DFT-PBEsol run on AgAuNb2Sc2 in #1, Cm atomic arrangement finished: density of states within about 0.4 eV of the Fermi energy = 0.805 states/eV per atom
DFT-PBEsol run on Al2GaScLu4O12 in #146, +1.2% [1-100] uniaxial strain finished: average lateral strain = -0.404 %
DFT (LDA) run on GeSnSe2Te in #160 finished: density of states within about 0.2 eV of the Fermi energy = 0.388 states/eV per atom
DFT-PBE run on WVO4 in I-4m2, started as I-4m2 finished: net magnetization = 0.43 μ_B/atom
SevenNet-l3i5 (machine-learned potential) run on GaLuO3 in #12 finished: formation energy per atom = -2.66 eV/atom
DFT (r2SCAN) run on SnNiAg2 in #6 finished: density of states within about 0.2 eV of the Fermi energy = 0.406 states/eV per atom
DFT-PBE run on Zn3MgO4 in #121 finished: cell parameter a = 4.621 Å, c-axis lattice parameter = 9.239 Å, density ρ = 4.789 g/cm^3, average distance from each atom to its closest neighbor = 1.992 Å, smallest first-neighbour distance of zinc = 2.006 Å, maximum first-shell bond length around zinc = 2.007 Å
PET-OMat-S (machine-learned potential) run on MgCd2Zn2S5 in R3m finished: formation energy per atom = -0.85 eV/atom
MACE-MPA-0+D3(BJ) (machine-learned potential) run on AgO4I in #121, (001)-plane biaxial strain: -0.5% (remark: doubtful: it relaxed to a cell whose proportions differ from the given one's by over 8%; without LO-TO splitting) finished: highest optical phonon frequency at Γ = 745 cm-1
DFT (r2SCAN) run on ZrAl2SrO6 in #123, at a pressure of 4 GPa finished: atomic volume = 9.8 A^3/atom
DFT-PBEsol run on GeSSe in #9, -2% [001] uniaxial strain finished: E(ε) − E(0) = 1.206 meV/atom, σ_uniaxial (tensile > 0) = -0.746 GPa
DFT-PBE run on BiAsSe2Te, 2D sheet, biaxially strained in plane by -1% (remark: doubtful) finished: EA = 4.81 eV
DFT-PBEsol run on NbTiH4 in #166 finished: atomic volume = 7.3 A^3/atom
DFT-PBEsol run on magnesite (magnesium carbonate) in #167 finished: density ρ = 3.016 g/cm^3, average distance from each atom to its closest neighbor = 1.454 Å, cell parameter a = 4.648 Å, c-axis lattice parameter = 14.88 Å, ⟨dNN⟩ (Mg site, 6-fold coordination) = 2.098 Å; vs experimental value: density = 2.958 g/cm³ (trigonal, 298 K), a = 4.633, c = 15.013 Å (magnesite, single crystal, natural crystal)
PBE+D3(BJ) run on W2S3Te in #156, -3.6% [1-100] uniaxial strain finished: atomic volume = 18.5 A^3/atom
MACE-MPA-0 (machine-learned potential) run on GaInN2 in #8, (010)-plane biaxial strain: -1.5% finished: atomic volume = 13.5 A^3/atom
DFT-PBEsol run on SnSi2Ge3 in #20 finished: hole eff. mass (directional harmonic avg.) = 0.091 m_0, total energy with respect to the C222-ordered phase = -11.17 meV/atom
DFT-PBE run on Zr3TiO8 in #139 finished: calculated electronic band gap = 1.72 eV
DFT-PBEsol run on L12 AuCu3 in Pm-3m, -0.8% biaxial strain in the (001) plane finished: density of states within about 0.2 eV of the Fermi energy = 0.283 states/eV per atom, E(ε) − E(0) = 0.743 meV/atom, average in-plane stress (tensile positive) = -1.261 GPa
WC run on RbCs5Br6 in #10, in the Cs5RbI6 lattice finished: average electron effective mass = 0.32 m_0
DFT-PBEsol run on CuTa in #12, -1.5% [100] uniaxial strain (remark: doubtful) finished: c-axis lattice parameter = 6.676 Å, smallest first-neighbour distance of tantalum = 2.502 Å, maximum first-shell bond length around tantalum = 3.101 Å
DFT-PBE run on MoRuK2O6 in #123 finished: cell parameter a = 3.928 Å, c-axis lattice parameter = 7.875 Å, density ρ = 5.073 g/cm^3, average distance from each atom to its closest neighbor = 2.100 Å
DFT (LDA) run on bromellite (beryllium oxide), (0001)-plane biaxial strain: +2.4% finished: calculated electronic band gap = 6.83 eV; vs experimental value: unstrained BeO (P63mc): band gap = 10.5 eV (300 K, average over anisotropy)
DFT-PBE run on CdMgPCl in #25 finished: average electron effective mass = 0.25 m_0
SevenNet-l3i5 (machine-learned potential) run on LiOsO3 (lithium osmate) in #167 finished: VRH shear modulus G = 71.92 GPa, Hill-averaged Young's modulus = 188.0 GPa, elastic constant C11 = 291.8 GPa, elastic constant C12 = 124.6 GPa, elastic constant C13 = 119.0 GPa, elastic constant C33 = 189.8 GPa
GW (G0W0 from PBE) run on GaInSc2O6 in #146 finished: calculated electronic band gap = 4.83 eV
DFT-PBE run on ScYSi in #139 (remark: without LO-TO splitting) finished: highest optical phonon frequency at Γ = 272 cm-1
DFT-PBEsol run on NbTaAsP in #44, (001)-plane biaxial strain: +0.75% finished: mean Fermi velocity ⟨vF⟩ = 3.458 10⁵ m/s
GW (G0W0 from PBEsol) run on ZrO2 in P42/nmc finished: calculated electronic band gap = 5.64 eV; vs experimental value: band gap = 5.8 eV (tetragonal)
DFT-PBEsol run on rock salt potassium iodide, -0.5% [110] uniaxial strain finished: atomic volume = 43.1 A^3/atom; vs experimental value: unstrained KI (Fm-3m): volume = 44.09 Å³/atom (diffraction)
AM05 run on GeSi2O6 in #5 (remark: doubtful: it includes the strain energy of another functional's geometry) finished: formation energy per atom = -2.38 eV/atom
MACE-MPA-0 (machine-learned potential) run on GeSiN2O in P21, -0.75% biaxial strain in the (010) plane finished: atomic volume = 13.1 A^3/atom